First-principles data

Sc₂Mg₃Pb₃ in P6₃/mcm by r2SCAN -> cell volume per atom 25.1 A^3/atom
WReC in P6₃mc by r2SCAN -> cell volume per atom 12.0 A^3/atom
Sc₉Ti₃N₁₃ in R3 by r2SCAN -> cell volume per atom 11.3 A^3/atom
TaWN in P4/nmm by r2SCAN -> cell volume per atom 12.4 A^3/atom
Ag2Al6AsP3S4 in P2/m by r2SCAN -> cell volume per atom 21.4 A^3/atom
VMo in Pm-3m by PBEsol -> cell volume per atom 14.0 A^3/atom
Ba₂IrNbO₆ in P6₃/mmc by HSE06 -> cell volume per atom 13.7 A^3/atom
AgZn₇Al₇GeP₈S₈ in R3m by r2SCANh -> cell volume per atom 20.2 A^3/atom
Ta8CuAu3 in Pmmm by r2SCAN -> cell volume per atom 17.2 A^3/atom
TaNi₆Te₂ in I4mm by r2SCAN -> cell volume per atom 14.8 A^3/atom
cesium metavanadate in Pbcm by r2SCAN -> cell volume per atom 19.4 A^3/atom; vs measured: volume 19.11 Å³/atom (diffraction)
LaB3O6 in C2/c by PBEsol -> cell volume per atom 10.4 A^3/atom; vs measured: volume 10.53 Å³/atom (diffraction)
lanthanum borate in C2/c by r2SCAN -> cell volume per atom 12.6 A^3/atom; vs measured: LaBO3 (Pnma): volume 12.39 Å³/atom (296 K, diffraction)
Sr₂BiInO₆ in P2₁/c by r2SCAN -> cell volume per atom 14.2 A^3/atom
Fe₄AlSi₃ in P4/mmm by r2SCAN -> cell volume per atom 10.4 A^3/atom
TlV₄Se₄S₄ in Cm by r2SCAN -> cell volume per atom 24.5 A^3/atom
Ti3Mo2Au3C4 in P-3m1 by r2SCAN -> cell volume per atom 12.6 A^3/atom
Fe3Sn7 in Im-3m by r2SCAN -> cell volume per atom 21.1 A^3/atom
Cu₂SeI in R3m by rev-vdW-DF2 -> cell volume per atom 23.8 A^3/atom
Ca₁₆La₇Sb₈AsO₄₈ in P1 by r2SCANh -> cell volume per atom 13.7 A^3/atom
AgCuMgSiTe₄ in I-4 by HSE06 -> cell volume per atom 29.6 A^3/atom
Cr4O3(AsO4)2 in P-1 by r2SCAN -> cell volume per atom 10.7 A^3/atom
KNa₂Ba₄AgTe₄F₄ in P-42m by r2SCAN+rVV10 -> cell volume per atom 27.3 A^3/atom
Pd4InAl in Pmn21 by r2SCAN+rVV10 -> cell volume per atom 15.3 A^3/atom
KPdVO₄ in C2/m by r2SCAN+rVV10 -> cell volume per atom 15.9 A^3/atom
V3Ni9Cu3Zn in P21/m by r2SCAN -> cell volume per atom 11.1 A^3/atom
BiZrO₄ in P-1 by HSE06 -> cell volume per atom 13.2 A^3/atom
C₃H₁₀PO₃N in P2₁ by r2SCAN+rVV10 -> cell volume per atom 8.2 A^3/atom; vs measured: volume 8.53 Å³/atom (150 K, diffraction)
Li₃Mg₂Ni₂ in R-3m by r2SCAN -> cell volume per atom 14.5 A^3/atom
Pb₃Er₈Bi₅Te₂₄ in Cm by r2SCAN+rVV10 -> cell volume per atom 33.9 A^3/atom
Ta₃SbO₉ in Pnma by r2SCAN -> cell volume per atom 12.3 A^3/atom
Ba₆SrCuSn₈O₂₄ in Cm by r2SCANh -> cell volume per atom 13.8 A^3/atom